Compound	Space group	System	Method	Remark	Result	experimental value
B1 magnesium selenide	-	-	DD-r2SCANH with spin-orbit coupling	-	computed band gap 3.25 eV	MgSe (zincblende, F-43m): band gap 4.0 eV
TlFeO₂	No. 19	-	r2SCAN+U	-	density 7.35 g/cm³; energy above competing phases 18 meV/atom	-
Rh2Zr2O7	Fd-3m	-	r²SCAN	-	shear modulus 120 GPa; Young's modulus 312 GPa	-
ZnFeO2	Pmc21	-	r2SCAN+U	-	volume 12.2 Å³/atom	-
CdTe₂	No. 205	-	r²SCAN	-	computed band gap 0.72 eV	CdTe2 (Pa-3): band gap 1.08 eV (film, indirect gap)
cadmium silicon diphosphide chalcopyrite	-	-	r²SCAN	-	volume 21.2 Å³/atom	-
Rb₂GaAlSn₄	No. 4	(100) face	r²SCAN	-	work function 2.50 eV	-
TiVC₂	No. 123	-	r²SCAN	-	bulk modulus 290 GPa	-
Ag₃Au₃In	No. 8	-	r²SCAN	-	phonon-limited resistivity at 300 K along the best direction in r2SCAN 5.37 μΩ cm; ratio of the highest to the lowest resistivity by direction in r2SCAN 1.36; phonon-limited resistivity at 77 K by Ziman's formula in r2SCAN 1.37 μΩ cm; rise of the phonon-limited resistivity with temperature at 300 K in r2SCAN 0.341 % per K; Drude lifetime of the electrons at 300 K in r2SCAN 13.9 fs; plasma energy in r2SCAN 7.55 eV	-
Bi2CuO4	P4/ncc	temperature: 300	Boltzmann equation in PET-MAD, on a structure that the potential relaxed and DFT didn't	-	mean lattice thermal conductivity at 300 K by the Boltzmann equation in a learned potential 3.61 W/(m K); lattice thermal conductivity in its best direction at 300 K by the Boltzmann equation in a learned potential 3.93 W/(m K); lattice thermal conductivity in its worst direction at 300 K by the Boltzmann equation in a learned potential 3.45 W/(m K); ratio of the best direction's lattice thermal conductivity to the worst's at 300 K by the Boltzmann equation in a learned potential 1.14; mean lattice thermal conductivity with one isotope of each element at 300 K by the Boltzmann equation in a learned potential 3.61 W/(m K); mean width of the phonons, as a share of their frequency, at 300 K by the Boltzmann equation in a learned potential 3.20 %	-
CsBaVO₄	No. 19	temperature: 300	Boltzmann equation in r2SCAN	-	mean lattice thermal conductivity in r2SCAN at 300 K 0.85 W/(m K); lattice thermal conductivity in its worst direction at 300 K by the Boltzmann equation in r2SCAN 0.74 W/(m K); ratio of the best direction's lattice thermal conductivity to the worst's at 300 K by the Boltzmann equation in r2SCAN 1.35; mean width of the phonons, as a share of their frequency, at 300 K by the Boltzmann equation in r2SCAN 4.61 %; share of the lattice thermal conductivity that is tunnelling between modes at 300 K by the Boltzmann equation in r2SCAN 29.01 %	-
Zr₂BeSiTe	No. 187	-	r²SCAN	-	shear modulus 91 GPa; Young's modulus 218 GPa	-
LuScPd₄Ag₄	No. 38	-	GGA-PBEsol	-	volume 16.4 Å³/atom	-
AcBi2	P21/c	-	r2SCAN+rVV10	-	density 10.01 g/cm³; energy above competing phases 1 meV/atom; cohesive energy 3.84 eV/atom	-
Cs2Rb8Cr11Te16	Cm	-	r²SCAN	-	energy of formation -0.73 eV/atom	-
NdCrGeO₅	No. 55	-	r²SCAN	4f levels left out	computed band gap 2.84 eV	-